Calculated properties

At the BEEF-vdW level, intermetallic MoCu2 (R-3m) shows an atomic volume of 14 A^3/atom. According to hybrid DFT (HSE06), Zn5Se4Te (R3m) has an atomic volume of 24 A^3/atom. According to DFT (PBEsol), Sc2AlN3 (I4/mmm) (+1% biaxial strain in the (001) plane) has an atomic volume of 10 A^3/atom. At the DFT (PBEsol) level, zinc-blende GaN shows an atomic volume of 11 A^3/atom. Experiment gives GaN (P63mc) a volume of 11.52 Å³/atom (diffraction). According to LAK, AlInWO6 (aluminum indium tungsten oxide) (P312) has an atomic volume of 11 A^3/atom. According to SevenNet-0+D3(BJ) (machine-learned potential), SrCF (C2/m) has an atomic volume of 18 A^3/atom. According to hybrid DFT (HSE06), Cs2Mg2CuAgSe4 (C2/m) has an atomic volume of 30 A^3/atom. At the DFT (PBEsol) level, Sn6SiO8 (F-43m) (at 7.5 GPa) shows an atomic volume of 16 A^3/atom. Experimentally, Sn6SiO8 (P63mc) at ambient pressure has a volume of 18.77 Å³/atom (diffraction).